crystal  space group  case  functional  remark  result  measured
Sr6ZrO8  Fm-3m  (100) surface  DFT-r2SCAN  -  surface energy γ 0.66 J/m^2  -
monoclinic MgTiN₂  P2/c  -  DFT-HSE06  -  computed minimum direct energy gap 1.58 eV; theoretical density 4.29 g/cc; ΔE vs. competing phases -122 meV atom⁻¹  -
MnSn2  I4/mcm  (101) surface  DFT-r2SCAN  -  electron work function 4.16 eV  -
Co2Sn3Te3  R-3  -  DFT-r2SCAN  -  total magnetic moment per atom 0.00 μB/atom  -
tetragonal ZrTa₂N(110) slab  P4/nmm  -  DFT-r2SCAN  -  electron work function 3.99 eV  -
orthorhombic Gd₂Te₃  Pnma  -  DFT-r2SCAN  the magnetic order is undecided  maximum atomic magnetic moment μ_max 7.06 μB; spontaneous magnetization 0.00 T; E(lowest non-FM order) − E(FM) -4 meV per magnetic atom  -
tetragonal ThOSe  P4/nmm  -  HSE06+D3  -  average volume per atom 18.3 A^3/atom  volume = 19.10 Å³/atom (diffraction)
Na2EuGeS4  I-42m  (101) surface  DFT-r2SCAN  perhaps lowered by a distortion  surface energy γ 0.46 J/m^2  -